| Formula | Space group | System | Theory | Remark | Result | measured |
|---|---|---|---|---|---|---|
| TiInSeS | R3m | - | r²SCAN | - | formation energy -1.07 eV per atom | - |
| Ba₂Cd₃Ag | R3̄m | - | SevenNet-l3i5 (machine-learned potential) | - | cell volume per atom 30.5 Å³ per atom | - |
| TiPtO4 | I41md | - | SevenNet-l3i5 (machine-learned potential) | without LO-TO splitting | highest Γ-point phonon frequency 757 1/cm | - |
| MgCdTe₂ | P4̄m2 | - | r2SCAN+D3(BJ) | - | calculated Eg^dir 2.062 eV | - |
| KGaGeSeS₃ | P1 | - | HSE06 | - | calculated band gap Eg 3.46 eV | - |
| Cd₃ZnO₄ | P4̄3m | - | HISS | - | cell volume per atom 14.8 Å³ per atom | - |
| CoRhAg₂Te₈ | C2/m | - | MS1 | - | formation energy -0.23 eV per atom | - |
| Ag2AlBSe4 | I-4 | - | LDA | - | cell volume per atom 20.6 Å³ per atom | - |
| Cs₂LiIrBr₆ | P3̄m1 | - | DD-PBE0 | - | calculated Eg^dir 4.337 eV | - |
| SiC | Cmmm | strained +6.75% in shear between [010] and [100] | r2SCAN+D3(BJ) | - | average nearest-neighbor distance 1.621 Å; shortest C nearest-neighbour distance 1.371 Å; distance from C to its farthest first-shell neighbor 1.371 Å | - |
| La₃YLu₂Se₃S₃ | Cm | - | BEEF-vdW | - | DOS within ~0.4 eV of EF 0.531 states/eV per atom | - |
| hexagonal NbB₂ | - | - | WC | - | DOS within ~0.4 eV of EF 0.348 states/eV per atom | - |
| Ni₂Ir | P6̄m2 | - | GGA-PBEsol | - | cell volume per atom 11.9 Å³ per atom | - |
| ZrMnCoSi | F4̄3m | - | r²SCAN | - | maximum zone-centre vibrational frequency of the computational cell 346.6 1/cm | - |
| Zr₄SnC₂Sb | P6̄m2 | - | r²SCAN | - | phonon resistivity ρph perpendicular to c at T = 300 K 22.73 μΩ·cm; c-axis electron-phonon resistivity at 300 K 70.31 μΩ·cm; total EPC strength λ 0.574; electron mean free path λ (300 K) 5.218 nm | - |
| SrCaTi2N4 | P4mm | - | PET-OMat-S (machine-learned potential) | - | formation energy -1.44 eV per atom | - |
| Ba2HfMnO6 | Fm-3m | - | MN15-L | not the ground state | highest spin moment of any atom 3.384 μB | - |
| half-Heusler LiZnAs | F-43m | +1% uniaxial strain along [110] | HSE06 | - | calculated Eg^dir 1.554 eV | unstrained LiZnAs (F-43m): band gap = 1.51 eV (300 K, optical absorption edge) |
| Ca₂Mg₂SiGe | Pmc2₁ | lattice parameters set to Sr₂Mg₂SiGe values | GGA-PBEsol | without LO-TO splitting | highest Γ-point phonon frequency 252 1/cm | - |
| LaNiSi₂ | R3m | - | GGA-PBEsol | - | cell volume per atom 18.3 Å³ per atom | - |
| NaCa₂AsO | P4/mmm | - | GGA-PBEsol | - | min. optical phonon freq. at Γ (imag. as negative) 101.1 1/cm | - |
| RbKLiP | P6₃mc | - | HISS | doubtful: it relaxed to a cell whose proportions differ from the given one's by over 8% | elastic Debye temperature θD 184.2 K | - |
| Ag₂CdHfSe₂Te₂ | Fmm2 | - | HSE06 | - | cell volume per atom 31.0 Å³ per atom | - |
| Cu₂Al₃ | P3̄m1 | - | r²SCAN | - | DOS within ~0.2 eV of EF 0.215 states/eV per atom; shear modulus (VRH average) 64.07 GPa; VRH Young's modulus 162.7 GPa; elastic constant C11 212.0 GPa; elastic constant C12 85.76 GPa; elastic constant C13 51.37 GPa | - |
| Zn₂ZrO₄ | Pbam | - | GGA-PBEsol | without LO-TO splitting | highest Γ-point phonon frequency 670 1/cm | - |
| AlVO₄ | C2/m | - | HSE06 | - | average bond length from Al to its 6 closest atoms 1.889 Å | - |
| InSiTe₃ | P3̄1m | - | rVV10 | doubtful: the gap is so narrow that the bands may be crossed or inverted | calculated band gap Eg 0.13 eV | - |
| NaBaTi₂O₆ | P4/mmm | - | LDA | - | DOS within ~0.2 eV of EF 0.510 states/eV per atom | - |
| LiZnSbO₄ | I4̄ | - | PET-OMAD-S+D3(BJ) (machine-learned potential) | - | min. optical phonon freq. at Γ (imag. as negative) 148.6 1/cm; average lattice thermal conductivity at 300 K 3.788 W/m-K; lattice contribution to the thermal conductivity normal to the c axis at 300 K 2.930 W/m-K; κL along the c axis at 300 K 5.505 W/m-K; κl,avg (300 K, no isotope scattering) 3.815 W/m-K | - |
| SrNiSeO₆ | P312 | 2 GPa | GGA-PBEsol | - | min. optical phonon freq. at Γ (imag. as negative) 131.4 1/cm | - |
| Zr₂CdC | P6₃/mmc | - | AM05 | - | DOS within ~0.2 eV of EF 0.697 states/eV per atom | - |
| Ga₂SSe₂ | Imm2 | - | r2SCAN+SOC | - | calculated band gap Eg 1.78 eV | - |